Calculated properties

Calculations on tetragonal NbRu2Ti [P4/mmm] with WC yield a DOS within ~0.2 eV of EF of 0.759 states/eV per atom and a mean Fermi speed of 3.488 10⁵ m/s.

Calculations on cubic AgLa [Pm-3m] with DFT-r2SCAN yield a DOS within ~0.2 eV of EF of 0.842 states/eV per atom, a mean Fermi speed of 5.379 10⁵ m/s, a C11 of 66.57 GPa, a C12 of 49.06 GPa, a C44 of 22.05 GPa and a ħω_p (directional average) of 5.070 eV. As measured, it has a C11 of 60.3 GPa (270 K, elastic constant measurement), a C12 of 43.2 GPa (270 K, elastic constant measurement) and a C44 of 20.9 GPa (270 K, elastic constant measurement).

Calculations on B2 RuSc [Pm-3m] (+0.5% (001) biaxial strain) with PBEsol+SOC yield a DOS within ~0.2 eV of EF of 0.918 states/eV per atom and a mean Fermi speed of 5.128 10⁵ m/s.

Calculations on rock-salt SSc [Fm-3m] with DFT-PBE yield a DOS within ~0.2 eV of EF of 0.509 states/eV per atom, a mean Fermi speed of 7.490 10⁵ m/s, a ħω_p (directional average) of 6.772 eV and a product of resistivity and electron mean free path, averaged over directions of 8.478 10⁻¹⁶ Ω m².

With WC, we obtain for InTe [Fm-3m] a DOS within ~0.2 eV of EF of 0.463 states/eV per atom, a mean Fermi speed of 9.969 10⁵ m/s, a ħω_p (directional average) of 6.748 eV and a product of resistivity and electron mean free path, averaged over directions of 11.84 10⁻¹⁶ Ω m².

Calculations on trigonal Al2CaGa2 [P-3m1] with AM05 yield a DOS within ~0.2 eV of EF of 0.471 states/eV per atom.

Calculations on tetragonal LaRu2Si2 [I4/mmm] with LAK yield a DOS within ~0.2 eV of EF of 0.412 states/eV per atom.

With PW91, we obtain for Hf2TiCN2 [P-3m1] (on the lattice of Hf2ZrCN2) a DOS within ~0.2 eV of EF of 0.369 states/eV per atom.

With LDA (VWN), we obtain for cubic ScSe [Fm-3m] (lattice fixed to that of YSe) a DOS within ~0.2 eV of EF of 0.772 states/eV per atom and a mean Fermi speed of 5.451 10⁵ m/s.

With DFT-PBEsol, we obtain for rhombohedral C2NbSi [R3m] a DOS within ~0.2 eV of EF of 0.461 states/eV per atom, a mean Fermi speed of 3.406 10⁵ m/s, a G_Hill of 78.25 GPa, a modulus of elasticity (Hill average) of 207.8 GPa, a C11 of 371.2 GPa and a C12 of 116.6 GPa.

Calculations on hcp Cd [P63/mmc] with DFT-PBEsol yield a DOS within ~0.2 eV of EF of 0.215 states/eV per atom and a mean Fermi speed of 14.42 10⁵ m/s.

Calculations on tetragonal BC2Sc2 [I4/mmm] with rSCAN yield a DOS within ~0.2 eV of EF of 0.351 states/eV per atom.

With DFT-PBEsol, we obtain for B11 ZrAg [P4/nmm] a DOS within ~0.2 eV of EF of 0.554 states/eV per atom, a mean Fermi speed of 5.033 10⁵ m/s, a ħω_p (directional average) of 4.620 eV, a Drude ħω_p (ab-plane component) of 4.730 eV, a free-carrier plasma energy in the c direction of 4.391 eV and a product of resistivity and electron mean free path, averaged over directions of 12.57 10⁻¹⁶ Ω m².

With DFT-PBEsol, we obtain for hexagonal CHf2Ru [P63/mmc] a DOS within ~0.2 eV of EF of 0.623 states/eV per atom, a G_Hill of 95.16 GPa, a modulus of elasticity (Hill average) of 246.8 GPa, a C11 of 340.4 GPa, a C12 of 105.8 GPa and a C13 of 137.5 GPa.

Calculations on hcp La [P63/mmc] with WC yield a DOS within ~0.2 eV of EF of 1.744 states/eV per atom.

With rev-vdW-DF2, we obtain for tetragonal C2La (+1% (001) biaxial strain) a DOS within ~0.2 eV of EF of 0.343 states/eV per atom and a mean Fermi speed of 7.191 10⁵ m/s.

With DFT-PBE, we obtain for L12 LaPd3 (remark: doubtful) a DOS within ~0.2 eV of EF of 0.254 states/eV per atom.

With revPBE, we obtain for tetragonal RbSe2 [I4/mmm] a DOS within ~0.2 eV of EF of 1.020 states/eV per atom and a mean Fermi speed of 2.813 10⁵ m/s.

Calculations on cubic W2Zr [Fd-3m] (+0.5% (110) biaxial strain) with DFT-PBE yield a DOS within ~0.2 eV of EF of 0.462 states/eV per atom.

With RPBE+SOC, we obtain for NiAs-type PdTe (+1.5% (0001) biaxial strain, out-of-plane dimension fixed) a DOS within ~0.2 eV of EF of 0.523 states/eV per atom and a mean Fermi speed of 5.405 10⁵ m/s.

Calculations on rock-salt NTi [Fm-3m] with DFT-r2SCAN yield a DOS within ~0.2 eV of EF of 0.406 states/eV per atom, a mean Fermi speed of 7.320 10⁵ m/s, a ħω_p (directional average) of 7.859 eV and a product of resistivity and electron mean free path, averaged over directions of 6.016 10⁻¹⁶ Ω m². Experiment gives it a plasma energy of 7 eV.

With DFT (LDA), we obtain for cubic AlAu2Ti [Fm-3m] a DOS within ~0.2 eV of EF of 0.579 states/eV per atom.

Calculations on Heusler InPd2Sc with LDA (VWN) yield a DOS within ~0.2 eV of EF of 0.494 states/eV per atom and a mean Fermi speed of 6.426 10⁵ m/s.

Calculations on Ta [Im-3m] (+1% biaxial strain in the (001) plane) with DFT-r2SCAN yield a DOS within ~0.2 eV of EF of 1.266 states/eV per atom, a mean Fermi speed of 6.113 10⁵ m/s, a ħω_p (directional average) of 8.777 eV, a Drude ħω_p (ab-plane component) of 8.680 eV, a free-carrier plasma energy in the c direction of 8.968 eV and a product of resistivity and electron mean free path, averaged over directions of 4.368 10⁻¹⁶ Ω m². Measurements on unstrained Ta (Im-3m) find a plasma energy of 7.2 eV (295 K, Drude fit) and a plasma energy of 6.2 eV.

With DFT-r2SCAN, we obtain for AlB2-type B2Y (+0.75% (10-10) biaxial strain) a DOS within ~0.2 eV of EF of 0.291 states/eV per atom, a mean Fermi speed of 6.474 10⁵ m/s, a strain-induced change in total energy of 1.763 meV per atom and a mean in-plane stress σ∥ (positive = tensile) of 3.046 GPa.

With DFT-PBEsol, we obtain for trigonal Al3CoTi [P3m1] a DOS within ~0.2 eV of EF of 0.640 states/eV per atom.

Calculations on trigonal BMoW [P3m1] (lattice fixed to that of WMoC) with PW91 yield a DOS within ~0.2 eV of EF of 0.386 states/eV per atom and a mean Fermi speed of 5.919 10⁵ m/s.

Calculations on tetragonal CHfNTa [P4/mmm] with DFT-r2SCAN yield a DOS within ~0.2 eV of EF of 0.311 states/eV per atom, a mean Fermi speed of 9.241 10⁵ m/s, a ħω_p (directional average) of 8.082 eV, a Drude ħω_p (ab-plane component) of 8.085 eV, a free-carrier plasma energy in the c direction of 8.075 eV and a product of resistivity and electron mean free path, averaged over directions of 7.309 10⁻¹⁶ Ω m².

Calculations on trigonal TiW2 [P-3m1] with DFT (LDA) yield a DOS within ~0.2 eV of EF of 1.035 states/eV per atom and a mean Fermi speed of 3.857 10⁵ m/s.

Calculations on hexagonal AgAl2Ti [P-6m2] with DFT-PBE yield a DOS within ~0.2 eV of EF of 0.463 states/eV per atom and a mean Fermi speed of 3.943 10⁵ m/s.

Calculations on cubic Pt7Sb [Fm-3m] with DFT (LDA) yield a DOS within ~0.2 eV of EF of 1.093 states/eV per atom.

With DFT-r2SCAN, we obtain for NaTl-type InNa a DOS within ~0.2 eV of EF of 0.156 states/eV per atom and a mean Fermi speed of 7.111 10⁵ m/s.